{"formula": "cubic Ta₁₂SnAu₃", "sg": "No. 202", "xc": "PBEsol", "average DOS within approximately ±0.4 eV of the Fermi level [states/eV per atom]": 0.952, "G_VRH [GPa]": 89.64, "E_VRH [GPa]": 235.2, "max. Γ phonon freq. (computed cell) [cm-1]": 234.5, "mixing enthalpy with respect to Pm-3n Ta₃Sn and Pm-3n Ta₃Au [meV/atom]": 4.206, "Poisson's ratio (Hill)": 0.312}
{"formula": "trigonal ordered ZnS₀.₂₅Te₀.₇₅", "sg": "No. 156", "case": "point defect Bi_{Te} (site 2 of 3), site fraction 1/12", "xc": "r²SCAN", "remark": "doubtful: the moment doesn't fit the electron count, so bands are partly filled on this k-mesh", "net spin magnetic moment per cell [Bohr magnetons]": 0.558, "largest atomic spin magnetic moment [Bohr magnetons]": 0.158}
{"formula": "orthorhombic La₄H₃FCl₈", "sg": "No. 44", "xc": "SevenNet-0+D3(BJ) (machine-learned potential)", "remark": "doubtful: it relaxed to a cell whose proportions differ from the given one's by over 8%", "G_VRH [GPa]": 20.89, "E_VRH [GPa]": 54.25, "max. Γ phonon freq. (computed cell) [cm-1]": 1290, "mixing enthalpy with respect to P63/mmc LaHCl₂ and P63/mmc LaFCl₂ [meV/atom]": 6.648, "Poisson's ratio (Hill)": 0.298}
{"formula": "orthorhombic WIrCo₂", "sg": "No. 63", "xc": "PBEsol", "lowest zone-center optical phonon frequency (negative if imaginary) [cm-1]": 99.63}
{"formula": "RuIr3", "sg": "Pm-3m", "xc": "HISS", "average DOS within approximately ±0.4 eV of the Fermi level [states/eV per atom]": 0.618}
{"formula": "B1 LaS", "xc": "r²SCAN", "a [angstrom]": 5.889, "experiment": "a = 5.85 Å"}
{"formula": "cubic BeZn₃S₄", "sg": "No. 215", "case": "point defect Al_{Zn}, site fraction 1/12", "xc": "PBEsol", "energy of substitution [eV]": 1.41}
{"formula": "Cd2Zn3Se2Te3", "sg": "Cm", "case": "(010) surface, 6.4 Å film", "xc": "PBEsol+D3", "EA [eV]": 3.51}
{"formula": "alpha-Nb₂C", "sg": "No. 62", "xc": "LDA", "average DOS within approximately ±0.4 eV of the Fermi level [states/eV per atom]": 0.502}
{"formula": "Ag3AsS4", "sg": "I-42m", "xc": "PET-MAD-S 1.6 (machine-learned potential)", "cell volume per atom [A^3/atom]": 22.8, "experiment": "Ag3AsS4 (Pmn21): volume 22.33 Å³/atom (diffraction)"}
{"formula": "tetragonal ScTa₄Fe₅", "sg": "No. 123", "xc": "PET-OMat-S (machine-learned potential)", "cell volume per atom [A^3/atom]": 14.5}
{"formula": "PtIn5", "sg": "I4/mcm", "case": "neutral In vacancy (10-fold site), 24-atom cell", "xc": "HSE06", "remark": "doubtful", "average DOS within approximately ±0.4 eV of the Fermi level [states/eV per atom]": 0.352}
{"formula": "monoclinic Ta₅V₄Mo", "sg": "No. 8", "xc": "PBEsol", "average DOS within approximately ±0.4 eV of the Fermi level [states/eV per atom]": 1.354, "mixing enthalpy with respect to C2/m V₉Mo and C2/m Ta₉Mo [meV/atom]": 25.25}
{"formula": "orthorhombic Y₄BSe₃", "sg": "No. 65", "xc": "r2SCAN+SOC", "cell volume per atom [A^3/atom]": 23.1}
{"formula": "orthorhombic TaIrSi", "sg": "No. 62", "case": "point defect Al_{Si}, site fraction 1/8", "xc": "HSE06", "average DOS within approximately ±0.4 eV of the Fermi level [states/eV per atom]": 0.239}
{"formula": "rhombohedral RbAuF₆", "sg": "No. 148", "case": "point defect Fᵢ×, 24-atom supercell", "xc": "HSEsol", "calculated largest Eg near the Fermi energy [eV]": 3.755, "calculated energy separation between the highest filled and lowest empty states [eV]": 3.755, "net spin magnetic moment per cell [Bohr magnetons]": 1, "largest atomic spin magnetic moment [Bohr magnetons]": 0.760}
{"formula": "(1 1 0)-oriented monoclinic TlInF₃ surface", "sg": "No. 12", "case": "film 12.5 angstroms in thickness", "xc": "HSE06", "calculated band gap [eV]": 3.46}
{"formula": "monoclinic La₂Pd₂Zn", "sg": "No. 12", "xc": "HSE06", "cell volume per atom [A^3/atom]": 23.1}
{"formula": "tetragonal Y₂TaPd₉", "sg": "No. 123", "xc": "r²SCAN", "average DOS within approximately ±0.4 eV of the Fermi level [states/eV per atom]": 0.169}
{"formula": "tetragonal La₃TiPd₁₂", "sg": "No. 123", "case": "point defect Sr_{La} (site 1 of 2), site fraction 1/6", "xc": "PET-MAD-S 1.6 (machine-learned potential)", "energy of substitution [eV]": 1.39}
{"formula": "trigonal Y₉Al₃SO₂", "sg": "No. 164", "xc": "HSE06", "average DOS within approximately ±0.4 eV of the Fermi level [states/eV per atom]": 0.541, "mixing enthalpy with respect to Pm-3m Y₃AlO and Pm-3m Y₃AlS [meV/atom]": 8.656}
{"formula": "tetragonal Pd₅SnSe", "sg": "No. 123", "case": "point defect Pb_{Sn}, site fraction 1/4", "xc": "PBEsol", "average DOS within approximately ±0.4 eV of the Fermi level [states/eV per atom]": 0.572}
{"formula": "orthorhombic Ag₂ZnSnS₂Te₂", "sg": "No. 42", "case": "point defect Neᵢ×, relative to the pure elements, supercell of 32 atoms", "xc": "PBEsol", "formation enthalpy [eV]": 1.04}
{"formula": "cubic VPdNi₄", "sg": "No. 216", "case": "point defect Co_{Pd}, site fraction 1/4", "xc": "PBEsol", "a [angstrom]": 6.484, "average nearest-neighbor distance at the 16-coordinate dopant site [angstrom]": 2.687, "relative change in mean atomic volume [%]": -0.992}